| Crystal | Space group | Method | Result | experimental value |
|---|---|---|---|---|
| tetragonal Pb2ZrRuO6 | P4/mmm | DFT (PBEsol) | electronic density of states at the Fermi level N(EF) 0.344 states/eV per atom; spin polarization near EF -34.73 %; maximum local spin moment 1.314 μ_B | - |
| NaAsSe2 | R-3m | PET-OMat-S (machine-learned potential) | volume 24 Å³/atom | NaAsSe2 (Pc): volume 25.47 Å³/atom (100 K, diffraction) |